{"formula": "PtRh₂Ru", "sg": "#119", "xc": "HSEsol", "calculated energy band gap [eV]": 0.00}
{"formula": "GaCdCrF₆", "sg": "#149", "xc": "LDA+U", "remark": "doubtful: it relaxed to a cell whose proportions differ from the given one's by over 8%", "atomic volume [Å^3/atom]": 14.5}
{"formula": "Ba₄SiGeS₄Se₄", "sg": "#6", "case": "uniaxial strain ∥ [010]: -1.5%", "xc": "r²SCAN", "remark": "without LO-TO splitting", "highest-frequency Γ mode without LO–TO splitting [1/cm]": 524}
{"formula": "lithium hydride", "sg": "#160", "xc": "rev-vdW-DF2", "atomic volume [Å^3/atom]": 8.2, "lab value": "LiH (Fm-3m): volume 8.45 Å³/atom (diffraction)"}
{"formula": "GaCoFeV", "sg": "#216", "case": "(001)-plane biaxial strain: -1.6%", "xc": "SevenNet-0 (machine-learned potential)", "atomic volume [Å^3/atom]": 11.8}
{"formula": "Hg₄CeSr₃", "sg": "#229", "xc": "PET-OMat-S (machine-learned potential)", "formation enthalpy [eV/atom]": -0.47}
{"formula": "Ni₄PtZr", "sg": "#216", "case": "at a pressure of 5 GPa", "xc": "LDA", "atomic volume [Å^3/atom]": 12.0}
{"formula": "HgBa", "sg": "#221", "xc": "LDA", "atomic volume [Å^3/atom]": 33.0}
{"formula": "tetragonal rutile vanadium(IV) oxide", "case": "at a pressure of 2.5 GPa", "xc": "r²SCAN+SOC", "density of states N(E) averaged over approximately E_F ± 0.2 eV [states/eV per atom]": 0.447, "maximum local spin moment [μB]": 1.112, "maximum on-site orbital magnetic moment (absolute value) [μB]": 0.021}
{"formula": "AuK₅I₄", "sg": "#12", "xc": "PET-OMAD-S (machine-learned potential)", "formation enthalpy [eV/atom]": -1.27}
{"formula": "Ga2Al3P3As2", "sg": "R3m", "case": "+1% biaxial strain in the (0001) plane", "xc": "r²SCAN", "perpendicular strain ε_⊥ along the (0001) normal [%]": -0.459}
{"formula": "ZnTi", "sg": "#123", "xc": "HSE06", "formation enthalpy [eV/atom]": -0.15}
{"formula": "GaTi₅", "sg": "#65", "xc": "r²SCAN", "formation enthalpy [eV/atom]": -0.21}
{"formula": "Au₂RbKCs₂P₂", "sg": "#6", "case": "at a pressure of 4 GPa", "xc": "GW (G₀W₀@r²SCAN)", "calculated energy band gap [eV]": 1.47}
{"formula": "ZrHf₂SSe₅", "sg": "#8", "case": "(001)-plane biaxial strain: -1%", "xc": "rVV10", "remark": "without LO-TO splitting", "highest-frequency Γ mode without LO–TO splitting [1/cm]": 284}
{"formula": "Zn₂Au₃Ta", "sg": "#123", "xc": "r²SCAN", "phonon-limited basal-plane resistivity at 300 K [μΩ-cm]": 10.19, "300 K lattice-scattering resistivity along c [μΩ-cm]": 19.85, "λ": 0.444, "electron MFP at 300 K [nm]": 8.914}
{"formula": "Ga₅In₃As₈", "sg": "#156", "xc": "r²SCAN", "wavenumber of the lowest-lying optical phonon at the Brillouin zone centre (negative if imaginary) [1/cm]": 26.19, "average lattice thermal conductivity at 300 K [W m-1 K-1]": 15.52, "κ_L (⊥ c, 300 K) [W m-1 K-1]": 17.85, "c-axis κ_lat at 300 K [W m-1 K-1]": 10.85, "isotopically pure lattice thermal conductivity κ_pure at 300 K, averaged over x, y and z [W m-1 K-1]": 15.68}
{"formula": "BaLa2O4", "sg": "Cmcm", "xc": "vdW-DF", "calculated energy band gap [eV]": 2.78}
{"formula": "AlB2-type MgB2", "sg": "P6/mmm", "case": "+3% uniaxial strain along [11-20]", "xc": "r²SCAN", "atomic volume [Å^3/atom]": 9.8, "lab value": "unstrained MgB2 (P6/mmm): volume 9.68 Å³/atom (diffraction)"}
{"formula": "Al₂AgBaSi", "sg": "#44", "xc": "PBEsol", "bulk modulus K [GPa]": 67}
{"formula": "ScRbGeCl₆", "sg": "#149", "case": "(101̄0)-plane biaxial strain: -1.5%", "xc": "MACE-MPA-0 (machine-learned potential)", "atomic volume [Å^3/atom]": 32.5}
{"formula": "ZnCu₂I₄", "sg": "#111", "xc": "HSE06", "calculated energy band gap [eV]": 2.76, "lab value": "ZnCu2I4 (I-42m): band gap 3.1 eV (film, optical absorption)"}
{"formula": "Ta2Si", "sg": "I4/mcm", "case": "+3% biaxial strain in the (001) plane", "xc": "PBEsol", "density of states N(E) averaged over approximately E_F ± 0.2 eV [states/eV per atom]": 0.560, "strain energy [meV atom⁻¹]": 35.23, "direction-averaged in-plane stress σ_ip (positive for tension) [GPa]": 11.56}
{"formula": "PtTe3", "sg": "P4/mmm", "xc": "SCAN", "density of states N(E) averaged over approximately E_F ± 0.2 eV [states/eV per atom]": 0.463}